B20 CoSi [P213], -3% biaxial strain in the (001) plane, other dimensions held | vdW-DF-cx | computed band gap 0.00 eV
Ga3AlO6 [Cm] | r2SCAN+D3(BJ)-ATM | computed band gap 3.41 eV [measured: Al0.5Ga1.5O3 (alloy, monoclinic beta, C2/m): band gap = 5.15 eV (film, XPS energy loss onset)]
Sn3Si5 [Pm] | DFT-r2SCAN | computed band gap 0.44 eV
Hf2 O8 Ti1 Zr1 [C222, No. 21] | DFT-HSE06 | computed band gap 4.56 eV
Ga1 Sb1 Se2 Te1 [R3m, No. 160] | r2SCAN+D3(BJ) | computed band gap 0.20 eV
Ag2 Cd1 Sn1 [P3m1, No. 156] | DFT-PBEsol | computed band gap 0.00 eV
Ag2 Bi2 S3 Te3 [Cm, No. 8] | LAK | computed band gap 0.00 eV
2H-tungsten(IV) selenide | GW (G0W0@PBE) | computed band gap 1.23 eV [measured: band gap = 1.3 eV (2H, time-resolved ARPES)]